Tl3VO4 (space group Imm2) | HSE06 | calculated band gap: 3.2 eV
Li3Bi (space group Pm-3m) | HSE06 | calculated band gap: 1.8 eV; vs lab value: Li3Bi (Fm-3m): band gap 0.7 eV (thermal gap)
Ca9(HTe)(OH)17 (space group R3m) | HSE06 | calculated band gap: 4.4 eV
Ba₂ZrTiO₆ (space group R3̄m) | HSE06 | calculated band gap: 3.8 eV; vs lab value: Ba2ZrTiO6 (alloy, Pm-3m): band gap 3.3 eV (diffuse reflectance)
KLu₂CuS₄ (space group Cmcm) | HSE06 | calculated band gap: 2.0 eV
Al₂O₃ (space group R3̄) | r2SCAN | calculated band gap: 6.3 eV; vs lab value: Al2O3 (α, R-3c): band gap 8.7 eV (single crystal)
CaPbV₂O₈ (space group I4̄m2) | r2SCAN | calculated band gap: 1.1 eV
CaNiH3 (space group Pm-3m) | r2SCAN | calculated band gap: 0.0 eV
trippkeite CuAs₂O₄ | r2SCAN+U+rVV10 | calculated band gap: 2.2 eV
Sr₃Th₂Sn₂As₆ (space group R3̄m) | r2SCAN+rVV10 | calculated band gap: 0.1 eV
LaCdAsTe (space group P3̄m1) | G0W0 with spin-orbit coupling | calculated band gap: 0.7 eV
MgHgS₂ (space group P4̄m2) | DD-r2SCANH with spin-orbit coupling | calculated band gap: 1.7 eV
HfNbO₄ (space group C2/c) | r2SCAN | calculated band gap: 0.4 eV
wurtzite CdS (space group P63mc) | HSE06+D3 | calculated band gap: 2.3 eV; vs lab value: band gap 2.4 eV (greenockite)
Na2Sn3B3N3Se4 (space group P321) | HSE06 | calculated band gap: 0.7 eV
scheelite-type BaWO4 (space group I41/a) | DD-RSH-CAM with spin-orbit coupling | calculated band gap: 8.2 eV
MnAl₇Nb₈O₃₁F (space group Cm) | r2SCAN | calculated band gap: 0.7 eV
CaYPS (space group Pmmn) | r2SCAN | calculated band gap: 0.7 eV
Gd₃Mg₂Si₃O₁₁N (space group F222) | r2SCAN | calculated band gap: 1.3 eV
NbO(PO₄) (space group P4/n) | DD-RSH-CAM with spin-orbit coupling | calculated band gap: 6.5 eV
Ag47BiS24 (space group Amm2) | r2SCANh | calculated band gap: 1.1 eV
K₃Mn₂H₂Cl₅ (space group Immm) | HSE06 | calculated band gap: 4.4 eV
Mg₂AsN₃ (space group Cmc2₁) | r2SCANh | calculated band gap: 4.1 eV
CsSi3BP4 (space group P21/m) | an optimally tuned hybrid with spin-orbit coupling | calculated band gap: 2.4 eV
HgIn₂Se₄ (space group Fd3̄m) | HSE06 | calculated band gap: 0.4 eV; vs lab value: HgIn2Se4 (I-4): band gap 1.45 eV
(COS)(CO₂)₇ (space group P2₁) | HSE06 | calculated band gap: 6.3 eV
monoclinic NiP₂ | HSE06 | calculated band gap: 1.2 eV; vs lab value: band gap 0.5 eV (monoclinic, polycrystal, thermal gap extrapolated to 0 K, resistivity vs temperature)
Sr4Al6O13 (space group I-43m) | HSE06 | calculated band gap: 4.9 eV
Cs2Sn2Te5 (space group I-42m) | HSE06+D3 | calculated band gap: 1.5 eV
AgMn₁₂Se₁₂At (space group P1) | HSE06 | calculated band gap: 2.6 eV
NaLi₅BeTe₄ (space group C2/c) | HSE06 | calculated band gap: 3.0 eV
PtSbP (space group P2₁3) | HSE06 | calculated band gap: 0.8 eV